Simulation summary

## AgGaTe2 in I-42d
BEEF-vdW results
computed direct gap Eg^dir: 0.14 eV
expt.: band gap = 1.32 eV (chalcopyrite, 298 K, direct)

## chalcopyrite zinc tin diarsenide
rev-vdW-DF2 results
C33: 84.1 GPa
C44: 40.4 GPa
C66: 40.6 GPa

## Sr₂ZnSn₂OS₆ in #113
DFT-HSE06 results
computed electronic band gap: 3.22 eV
expt.: band gap = 3.52 eV (tetragonal)

## rocksalt lead monosulfide
vdW-DF2 results
mean atomic volume: 29.5 Å³/atom
expt.: volume = 26.15 Å³/atom (diffraction)

## Cs₂Hg₃I₈ in #8, geometry optimized at the r²SCAN+rVV10 level
QSGW results
computed direct gap Eg^dir: 3.90 eV

## Rb₂In₂(Te₄O₁₀)(TeO₃)₂ in #2, single point on the r2SCAN geometry
DFT-HSE06 results
computed direct gap Eg^dir: 4.39 eV

## Nb₅Si₃ (pentaniobium trisilicide) in #140
vdW-DF3-opt2 results
mean atomic volume: 16.0 Å³/atom
expt.: volume = 16.03 Å³/atom (diffraction)

## monazite-type strontium selenate
r2SCAN+D3 results
lattice parameter a: 6.839 Å
lattice constant b: 7.320 Å
c: 8.633 Å
lattice parameter β: 127.15 deg
expt.: b = 7.34 Å (single crystal, single-crystal X-ray diffraction, on the paper's own axes)

## D023 zirconium trialuminide in #139
PBE+D3 results
E_form: -0.51 eV atom⁻¹
expt.: formation enthalpy = -206 kJ/mol (at 298 K, by solution calorimetry)

## thenardite (disodium sulfate) in #70
DFT (LDA) results
remark: of the electrons alone, at long wavelengths
refraction index: 1.53
birefringence Δn: 0.0170
expt.: refractive index = 1.48 (thenardite, at 589 nm, mean index), size of the birefringence = 0.013 (thenardite)

## skutterudite LaOs₄Sb₁₂
r2SCAN+D3 results
mean atomic volume: 23.8 Å³/atom

## orthorhombic SiSe2 in Ibam
vdW-DF2 results
computed direct gap Eg^dir: 1.65 eV

## CeIn₃ in #221
revPBE results
E_form: -0.41 eV atom⁻¹
expt.: formation enthalpy = -47.88 kcal/mol (AuCu3 type, 298 K, DTA)

## PbFCl-type lanthanum oxide chloride
DFT-r2SCAN results
mean atomic volume: 19.6 Å³/atom
expt.: volume = 19.47 Å³/atom (293 K, diffraction)

## CdO (cadmium monoxide) in #225
r2SCAN+D3 results
ε(0): 16.6
expt.: static permittivity = 21.9 (300 K, infrared reflectivity)

## NaFeO2 in Pna21
r2SCAN0 results
E_form: -2.00 eV atom⁻¹
expt.: formation enthalpy = -698.3 kJ/mol (orthorhombic, 298 K)

## LaCoGe₃ in #107
DFT-PBE results
net magnetic moment μ: 0.00 μB/atom

## Ba5In4Te4S7 in Imm2
r2SCAN+D3 results
lattice parameter a: 4.390 Å
lattice constant b: 39.139 Å
c: 7.370 Å
expt.: a = 4.376, b = 39.11, c = 7.345 Å (293 K, diffraction, on the paper's own axes)

## CoP₃ (cobalt triphosphide) in #204
r2SCAN+D3 results
orientation-averaged shear modulus G: 134 GPa
effective isotropic Young modulus Y: 316 GPa
Poisson coefficient ν in the isotropic approximation: 0.179
C11: 356 GPa
C12: 68.5 GPa
C13: 68.5 GPa

## rocksalt nickelous oxide
BLYP results
ε(0): 29.2
expt.: static permittivity = 11.7

## rocksalt stannous telluride in #225
r2SCAN+rVV10 results
C33: 137 GPa
C44: 18.1 GPa
C66: 18.1 GPa
expt.: C44 = 11.72 GPa (298 K)

## Ti₃GeC₂ in #194
optB86b-vdW results
orientation-averaged shear modulus G: 134 GPa
effective isotropic Young modulus Y: 324 GPa
Poisson coefficient ν in the isotropic approximation: 0.207
C11: 366 GPa
C12: 96.1 GPa
C13: 99.3 GPa
expt.: shear modulus = 142 GPa (300 K, ultrasonic pulse echo), Young's modulus = 323 GPa (ceramic), Poisson's ratio = 0.196 (300 K, resonant ultrasound spectroscopy)

## Ba3InS4Cl in I4/mcm, on the r2SCAN+rVV10 structure
mBJ results
computed direct gap Eg^dir: 3.76 eV

## BaCuSF (barium copper sulfide fluoride) in #129, single point on the r2SCAN geometry
DFT-HSE06 results
computed direct gap Eg^dir: 2.76 eV
expt.: optical gap = 3.2 eV (at about 300 K)